compound	symmetry	lab value	method	result
Sr2ZrF8	I-42m	-	DFT (r2SCAN)	gap slope with pressure 40.5 meV/GPa; computed gap slope with log volume -3.14 eV; computed least direct gap slope with log volume -3.78 eV; hydrostatic bulk modulus 77.6 GPa
GdNbO4	C2/c	bulk modulus = 164 GPa (powder, high-pressure X-ray diffraction)	DFT (r2SCAN)	gap slope with pressure -9.3 meV/GPa; computed gap slope with log volume 1.31 eV; computed least direct gap slope with log volume -1.00 eV; log moment slope with log volume 0.02; hydrostatic bulk modulus 140 GPa
CrTe3	P21/c	-	r2SCAN+rVV10	gap slope with pressure -140 meV/GPa; computed gap slope with log volume 3.46 eV; computed least direct gap slope with log volume 3.06 eV; log moment slope with log volume 0.32; hydrostatic bulk modulus 24.6 GPa
LaYSb2O8	I-4	-	DFT (r2SCAN)	gap slope with pressure 20.0 meV/GPa; computed gap slope with log volume -2.60 eV; computed least direct gap slope with log volume -3.59 eV; hydrostatic bulk modulus 130 GPa
SnAs2O7	P2_1/c	-	DFT (r2SCAN)	gap slope with pressure 62.5 meV/GPa; computed gap slope with log volume -2.30 eV; computed least direct gap slope with log volume -2.30 eV; hydrostatic bulk modulus 36.9 GPa
Ca3As4	Fdd2	-	r2SCAN+rVV10	gap slope with pressure -36.7 meV/GPa; computed gap slope with log volume 1.79 eV; computed least direct gap slope with log volume 1.77 eV; hydrostatic bulk modulus 48.9 GPa
LiBa2B5O10	P2_1/m	-	DFT (r2SCAN)	gap slope with pressure 29.3 meV/GPa; computed gap slope with log volume -2.20 eV; computed least direct gap slope with log volume -2.25 eV; hydrostatic bulk modulus 75.1 GPa
ordered MgSnAs1.5P0.5	C2	-	r2SCAN+rVV10	gap slope with pressure 86.0 meV/GPa; computed gap slope with log volume -4.92 eV; computed least direct gap slope with log volume -4.92 eV; hydrostatic bulk modulus 57.2 GPa
Na3Ga(HPO4)(PO4)(OH)	C2/m	-	DFT (r2SCAN)	gap slope with pressure 82.0 meV/GPa; computed gap slope with log volume -5.21 eV; computed least direct gap slope with log volume -5.28 eV; hydrostatic bulk modulus 63.5 GPa
Ag2NiInF7	Imma	-	r2SCAN+U	gap slope with pressure -32.8 meV/GPa; computed gap slope with log volume 2.46 eV; computed least direct gap slope with log volume 2.51 eV; log moment slope with log volume -0.01; hydrostatic bulk modulus 74.9 GPa
C13H13N3O2	P2_1	-	r2SCAN+rVV10	gap slope with pressure -183 meV/GPa; computed gap slope with log volume 2.18 eV; computed least direct gap slope with log volume 2.19 eV; hydrostatic bulk modulus 11.9 GPa
YInSe3	R3m	-	r2SCAN+rVV10	gap slope with pressure 113 meV/GPa; computed gap slope with log volume -3.88 eV; computed least direct gap slope with log volume -3.88 eV; hydrostatic bulk modulus 34.4 GPa